Calculated properties

Experimentally, LiN3 (C2/m) has a = 5.627, b = 3.319, c = 4.979 Å (on the paper's own axes). PBE0 predicts that monoclinic LiN3 (space group C2/m) has a lattice constant a of 5.605 Å, a lattice constant b of 3.342 Å, a lattice constant c of 4.901 Å and a cell angle β of 106.67 degrees.
Experimentally, CaIrO3 (Cmcm) has a volume of 11.34 Å³/atom (diffraction). rVV10 gives post-perovskite CaIrO3 a volume of 11.7 Å³/atom.
LDA gives Nb2CAs MAX phase a volume of 13.8 Å³/atom.
When Au (Fm-3m) is measured, the volume is 16.96 Å³/atom (diffraction). MS2 predicts that Au has a volume of 16.9 Å³/atom.
As measured, SbSI (phase not stated) has a refractive index of 3.8 (single crystal, greatest principal value, typical value). LDA predicts that paraelectric SbSI (space group Pnma) (remark: of the electrons alone, at long wavelengths) has a refractive index of 3.48 and a birefringence of 0.864.
In experiments on NdIr2 (Fd-3m), a = 7.605 Å (C15 Cu2Mg type). r²SCAN predicts that C15 NdIr2 has a lattice constant a of 7.645 Å.
r2SCAN+D3 gives tetragonal BiCuOSe (space group P4/nmm) an elastic constant C33 of 111 GPa, an elastic constant C44 of 32.1 GPa and an elastic constant C66 of 47.6 GPa.
In experiments on ZrSiO4 (I41/amd), the volume is 10.95 Å³/atom (diffraction). vdW-DF3-opt2 gives tetragonal ZrSiO4 (space group I4_1/amd) a volume of 11.0 Å³/atom.
Measurements on NaBePO4 (P21/c) find a refractive index of 1.558 (beryllonite, at 589 nm, monoclinic mineral) and a size of the birefringence of 0.009 (beryllonite, single crystal, at 589 nm). revPBE gives beryllonite (NaBePO4) (space group P2_1/c) (remark: of the electrons alone, at long wavelengths) a refractive index of 1.57 and a birefringence of 0.00975.
As measured, Ni2P (P-62m) has a = 5.86, c = 3.37 Å (C22 type). r2SCAN0 predicts that Ni2P (space group P-62m) has a lattice constant a of 5.774 Å and a lattice constant c of 3.340 Å.
revPBE+D3 predicts that iron pyrite (FeS2) has a magnetic moment of 0.00 μB/atom.
HSE06 predicts that BaY2CuO5 (space group Pnma) (on the r2SCAN+D4 structure) (remark: on the structure from r²SCAN+D4) has an electronic permittivity of 4.19.
In the lab, MgAl2O4 (Fd-3m) shows a shear modulus of 108 GPa, a Young's modulus of 271 GPa (spinel, ceramic), a Poisson's ratio of 0.268 (cubic, polycrystal, 293 K), a C11 of 282.9 GPa (spinel, single crystal, MHz ultrasonics) and a C12 of 159.79 GPa (spinel, single crystal, 298 K, adiabatic, synthetic crystal, Brillouin scattering). MS2 gives normal spinel MgAl2O4 an isotropic shear modulus of 105 GPa, an isotropic Young's modulus of 268 GPa, an isotropic Poisson's ratio of 0.277, an elastic constant C11 of 281 GPa, an elastic constant C12 of 160 GPa and an elastic constant C13 of 160 GPa.
r²SCAN gives hexagonal perovskite Ba5Ta4O15 a cohesive energy of 6.84 eV per atom.
rev-vdW-DF2 predicts that antiferroelectric KCN has an isotropic shear modulus of 6.09 GPa, an isotropic Young's modulus of 16.4 GPa and an isotropic Poisson's ratio of 0.345.
RPBE gives rock-salt InTe (remark: the same as without the splitting, since it is a metal in RPBE) a highest phonon at Γ with LO-TO splitting of 68.1 cm⁻¹.
revPBE predicts that B1 LaS has an isotropic shear modulus of 38.2 GPa, an isotropic Young's modulus of 98.2 GPa, an isotropic Poisson's ratio of 0.284, an elastic constant C11 of 178 GPa, an elastic constant C12 of 24.7 GPa and an elastic constant C13 of 24.7 GPa.
Experimentally, LaFe4Sb12 (Im-3) has a = 9.148 Å (polycrystal, powder X-ray diffraction). rVV10 gives cubic LaFe4Sb12 (space group Im-3) a lattice constant a of 9.296 Å.
revPBE gives chalcopyrite CdGeAs2 (space group I-42d) a volume of 26.9 Å³/atom.
When CaGeO3 (Pnma) is measured, the volume is 10.32 Å³/atom (diffraction). BLYP predicts that CaGeO3 perovskite (space group Pnma) has a volume of 11.1 Å³/atom.
Experiment gives KZnF3 (Pm-3m) a bulk modulus of 77.6 GPa (from measured elastic constants). r²SCAN predicts that perovskite KZnF3 (space group Pm-3m) has a bulk modulus of 85 GPa.
In experiments on SnSe (Pnma), a = 11.502, b = 4.153, c = 4.443 Å (alpha-SnSe, GeS type, orthorhombic Pnma, Pnma setting, powder x-ray diffraction, on the paper's own axes). SCAN predicts that α-SnSe has a lattice constant a of 11.570 Å, a lattice constant b of 4.106 Å and a lattice constant c of 4.698 Å.
In the lab, Ta2Al (P42/mnm) shows a formation enthalpy of -34.2 kJ/mol (298 K, Knudsen effusion mass spectrometry). B3LYP gives sigma-Ta2Al (space group P42/mnm) a formation energy of -0.32 eV/atom.
LDA gives Mn5Si3O12 (space group Ia-3d) a formation energy of -2.16 eV/atom.